Calculated properties

| Formula | Symmetry | System | Method | Result | measured |
|---|---|---|---|---|---|
| InGa3P4 | R3m | +1.5% biaxial strain in the (0001) plane | DFT (PBEsol) | cell parameter a 3.978 Å; lattice constant c 38.28 Å; ρ 4.254 g/cm^3; average distance from each atom to its closest neighbor 2.378 Å; shortest Ga–neighbor distance in the first coordination shell 2.346 Å; maximum distance from Ga to its first-shell neighbors 2.411 Å | - |
| In2Ga2N3As | P3m1 | at 2 GPa | r2SCAN+D3(BJ) | cell parameter a 3.201 Å; lattice constant c 14.11 Å; ρ 6.444 g/cm^3; average distance from each atom to its closest neighbor 2.068 Å; shortest N–neighbor distance in the first coordination shell 1.936 Å; maximum distance from N to its first-shell neighbors 2.160 Å | - |
| mu-Mo6Co7 | - | +1.6% biaxial strain in the (0001) plane | DFT (PBEsol) | cell parameter a 4.763 Å; lattice constant c 24.89 Å; ρ 10.07 g/cm^3; average distance from each atom to its closest neighbor 2.450 Å; shortest Mo–neighbor distance in the first coordination shell 2.471 Å; maximum distance from Mo to its first-shell neighbors 3.021 Å | unstrained Mo6Co7 (D8_5, R-3m): a = 4.761, c = 25.58 Å |
| SrNi4Sn2 | I4/mcm | - | DFT (PBE) | cell parameter a 7.894 Å; lattice constant c 7.784 Å | a = 7.892, c = 7.748 Å (cell quoted from ICSD entry 418131) |
| TlIn3PAs3 | Amm2 | - | DFT (PBE) | cell parameter a 4.362 Å; b-axis length 8.728 Å; lattice constant c 12.35 Å; ρ 5.685 g/cm^3; average distance from each atom to its closest neighbor 2.652 Å | - |
| Pb4SnS5 | I4/mmm | at 2 GPa | DFT (PBE) | cell parameter a 4.179 Å; lattice constant c 29.54 Å; ρ 7.129 g/cm^3; average distance from each atom to its closest neighbor 2.927 Å; shortest Pb–neighbor distance in the first coordination shell 2.932 Å; maximum distance from Pb to its first-shell neighbors 3.011 Å | - |
| Ge7Si9 | Pm | +1.2% biaxial strain in the (010) plane | DFT (PBEsol) | cell parameter a 7.931 Å; b-axis length 3.901 Å; lattice constant c 11.89 Å; ρ 3.645 g/cm^3; average distance from each atom to its closest neighbor 2.394 Å; shortest Ge–neighbor distance in the first coordination shell 2.409 Å | - |
| Zn6B2C3O3 | Pmm2 | at 9 GPa | DFT (PBE) | cell parameter a 3.015 Å; b-axis length 6.418 Å; lattice constant c 7.609 Å; ρ 5.616 g/cm^3; average distance from each atom to its closest neighbor 1.733 Å; shortest C–neighbor distance in the first coordination shell 1.408 Å | - |
| CdZnO2 | Pmc21 | +1% uniaxial strain along [001] | DFT (PBE) | cell parameter a 3.420 Å; b-axis length 6.026 Å; lattice constant c 5.616 Å; ρ 6.020 g/cm^3; average distance from each atom to its closest neighbor 2.053 Å; shortest O–neighbor distance in the first coordination shell 1.991 Å | - |
| W3MoSe4Te4 | Pmm2 | - | PBE+D3(BJ) | cell parameter a 3.388 Å; b-axis length 13.36 Å; lattice constant c 5.855 Å; ρ 9.233 g/cm^3; average distance from each atom to its closest neighbor 2.593 Å; shortest W–neighbor distance in the first coordination shell 2.529 Å | - |
| TeSe | P3221 | -1.6% biaxial strain in the (0001) plane | PBE+D3(BJ) | cell parameter a 4.101 Å; lattice constant c 11.26 Å; ρ 6.278 g/cm^3; average distance from each atom to its closest neighbor 2.686 Å; shortest Te–neighbor distance in the first coordination shell 2.686 Å; maximum distance from Te to its first-shell neighbors 2.686 Å | - |
| 2H-SiC | P63mc | +1.2% uniaxial strain along [1-100] | DFT (PBEsol) | cell parameter a 3.103 Å; lattice constant c 5.045 Å; ρ 3.187 g/cm^3; average distance from each atom to its closest neighbor 1.888 Å; shortest C–neighbor distance in the first coordination shell 1.888 Å; maximum distance from C to its first-shell neighbors 1.899 Å | unstrained SiC (2H wurtzite, P63mc): density = 3.2 g/cm³ (single crystal, X-ray density, X-ray diffraction); unstrained SiC (α, hexagonal, P63mc): a = 3.082, c = 5.039 Å |
| SnSi3O8 | Cmmm | -0.8% uniaxial strain along [001] | DFT-LDA | cell parameter a 6.020 Å; b-axis length 6.179 Å; lattice constant c 5.595 Å; ρ 5.282 g/cm^3; average distance from each atom to its closest neighbor 1.796 Å; shortest Sn–neighbor distance in the first coordination shell 1.974 Å | - |
| HfSn3Se8 | I-42m | -0.75% biaxial strain in the (001) plane | DFT (PBEsol) | cell parameter a 6.346 Å; lattice constant c 14.76 Å; ρ 6.516 g/cm^3; average distance from each atom to its closest neighbor 2.629 Å; shortest Se–neighbor distance in the first coordination shell 2.577 Å; maximum distance from Se to its first-shell neighbors 3.093 Å | - |
| TiGeSi2N4O2 | P1 | +1% uniaxial strain along [010] | DFT (PBE) | cell parameter a 5.089 Å; b-axis length 5.566 Å; lattice constant c 5.515 Å; ρ 3.173 g/cm^3; average distance from each atom to its closest neighbor 1.714 Å; shortest Ge–neighbor distance in the first coordination shell 1.790 Å | - |
| Cs2SeBr6 (cesium hexabromoselenate) | Fm-3m | - | DFT (PBEsol) | cell parameter a 10.68 Å; ρ 4.499 g/cm^3; average distance from each atom to its closest neighbor 2.843 Å; shortest Br–neighbor distance in the first coordination shell 2.577 Å; maximum distance from Br to its first-shell neighbors 2.577 Å | - |